First-principles data

Rh₅Ta (Cmmm) was studied in r²SCAN, where its atomic volume equals 14.2 Å^3/atom.

Within r²SCAN+rVV10+SOC, Sn₂AsI (R3̄m) is found to have an atomic volume of 30.3 Å^3/atom.

In₂La₆NO (Fm3̄m) was studied in GGA-PBEsol, where its atomic volume equals 25.5 Å^3/atom.

monoclinic silicon monoarsenide (at 1.5 GPa) was studied in r²SCAN+D3(BJ), where its atomic volume equals 21.5 Å^3/atom.

Within LDA, Ni₂MnMgC (P4/mmm) (remark: not the ground state) is found to have an atomic volume of 10.6 Å^3/atom.

Experiment gives unstrained CoTa2 (I4/mcm) a volume of 15.49 Å³/atom (diffraction). Within GGA-PBEsol, CoTa₂ (I4/mcm) (-3% biaxial strain in the (001) plane) is found to have an atomic volume of 14.5 Å^3/atom.

Within r²SCANh, GaPbTlCl₆ (P3) is found to have an atomic volume of 26.8 Å^3/atom.

SrZrAs2O8 (C2/m) (at 8 GPa) was studied in BEEF-vdW, where its atomic volume equals 13.7 Å^3/atom.

As measured, ZrN (Fm-3m) has a volume of 11.99 Å³/atom (diffraction). Within PET-OMAD-S (machine-learned potential), ZrN (zirconium(III) nitride) (P6̄2m) is found to have an atomic volume of 12.8 Å^3/atom.

Within BEEF-vdW, Cu₃Nb (P4/mmm) is found to have an atomic volume of 13.8 Å^3/atom.

Cd2Zn3Se5 (Imm2) was studied in PET-OMAD-S (machine-learned potential), where its atomic volume equals 24.5 Å^3/atom.

In the lab, MgAl2O4 (Fd-3m) shows a volume of 9.45 Å³/atom (diffraction). Within PET-OMat-S (machine-learned potential), normal spinel magnesium aluminium oxide is found to have an atomic volume of 9.7 Å^3/atom.

Within r²SCAN+SOC, Rh₂LaB₂O (I4/mmm) is found to have an atomic volume of 12.7 Å^3/atom.

L12 AlCu3 (Pm-3m) was studied in r²SCAN, where its atomic volume equals 12.1 Å^3/atom.

Al₃Zr₂ (Fdd2) was studied in HSE06, where its atomic volume equals 18.5 Å^3/atom.

Within SCAN+rVV10, LaHgPO (P4/nmm) is found to have an atomic volume of 19.5 Å^3/atom.